DFT results

HSE06@PBE run on wurtzite ZnO finished: calculated smallest direct gap = 2.561 eV; vs experiment: band gap = 3.4 eV (298 K)
r2SCAN+D4 run on GaAlSb2 (P3m1) finished: elastic constant C33 = 124.3 GPa, elastic constant C44 = 26.50 GPa, Poisson's ratio (Hill average) = 0.256, Vickers hardness (empirical estimate) = 4.953 GPa, longitudinal speed of sound in a polycrystal = 4.524 km/s, transverse speed of sound in a polycrystal = 2.589 km/s; vs experiment: Al0.5Ga0.5Sb (alloy, F-43m): Knoop hardness = 335 kgf/mm², or 3.29 GPa (polycrystal)
r2SCAN+rVV10 run on orthorhombic SbSCl (Pnma) finished: electron effective mass = 0.66 electron masses
LDA run on Li2TaNbO6 (R-3) finished: calculated band gap = 2.74 eV
PBEsol run on Ge3Si3N8 (C2), -3% uniaxial strain along [001] finished: energy relative to the unstrained cell = 5.811 meV/atom, uniaxial stress, positive in tension = -5.648 GPa
bond-order (force field) run on wurtzite CdSe, -1.6% biaxial strain in the (0001) plane (remark: without LO-TO splitting) finished: highest zone-center phonon = 234 cm⁻¹
WC run on cubic ZnS, +0.5% uniaxial strain along [110] finished: calculated smallest direct gap = 2.246 eV; vs experiment: unstrained ZnS (cubic, F-43m): band gap = 3.68 eV (298 K)
r2SCAN+D3(BJ) run on stishovite (SiO2) (P42/mnm), at 6 GPa finished: calculated smallest direct gap = 6.653 eV; vs experiment: SiO2 (P42/mnm) at ambient pressure: optical gap = 8.75 eV (single crystal, 290 K, optical absorption threshold)
r²SCAN run on ZrS2, nanosheet (remark: without LO-TO splitting) finished: highest zone-center phonon = 347 cm⁻¹
PBE run on orthorhombic GeSc2Se2Te2 (Imm2), -3% biaxial strain in the (001) plane, other dimensions held finished: calculated band gap = 0.00 eV
PBEsol run on Cu4SiCS6 (C2) finished: hole mass (harmonic mean over directions) = 0.604 m_e
RPBE run on zinc blende GaSb finished: volume = 31.1 Å³ per atom
LDA run on orthorhombic ordered Mg0.875Zn0.125O (Cmmm), -1.5% uniaxial strain along [100] finished: longest distance from O to its first shell of neighbours = 2.099 Å, mean transverse strain = 0.309 %
PBE+U run on AgCoFeF6 (P42nm) finished: volume = 13.7 Å³ per atom
PBEsol+D3(BJ) run on trigonal InGaAlP3 (P3m1) finished: electron effective mass = 0.12 electron masses
PBEsol run on monoclinic ordered ZnS0.5Se0.5 (Cm), +1.8% shear strain between [001] and [010] (remark: doubtful: the differences between the cells may be largely numerical noise or rounding) finished: electron effective mass = 0.13 electron masses
MACE-MPA-0 (machine-learned potential) run on Co2NiSi6 (Immm), +1.5% uniaxial strain along [001], other dimensions held finished: energy relative to the unstrained cell = 2.767 meV/atom, uniaxial stress, positive in tension = 4.403 GPa
PBE run on tetragonal ZrNbN2 (P4/mmm), -3.6% biaxial strain in the (110) plane, other dimensions held finished: density of states within about 0.2 eV of the Fermi level = 0.400 states/eV per atom, mean Fermi velocity = 8.776 10⁵ m/s, energy relative to the unstrained cell = 73.69 meV/atom, mean in-plane stress, positive in tension = -31.89 GPa
PBE run on monoclinic ordered Sc0.5Ga0.5N (C2/m), +3% biaxial strain in the (001) plane, other dimensions held finished: mean distance to the nearest neighbour = 2.188 Å, shortest distance from Sc to its first shell of neighbours = 2.179 Å, longest distance from Sc to its first shell of neighbours = 2.330 Å
r2SCAN+D3(BJ)-ATM run on rhombohedral GaS (R-3m) finished: calculated band gap = 2.03 eV; vs experiment: GaS (3-layer polytype, R-3m): band gap = 2.55 eV (film, room-temperature photoluminescence)
r2SCAN+SOC run on Mg6GaSb (P-6m2) finished: density of states within about 0.2 eV of the Fermi level = 0.387 states/eV per atom
PBE run on Fe3Ge (Pm-3m) finished: volume = 12.2 Å³ per atom; vs experiment: Fe3Ge (P63/mmc): volume = 12.21 Å³/atom (diffraction)
PBEsol run on MgCdZn2O4 (P3m1), at 8 GPa finished: calculated band gap = 0.57 eV
HSE06 run on HfTiO4 (I-4m2), at 5 GPa finished: calculated smallest direct gap = 4.059 eV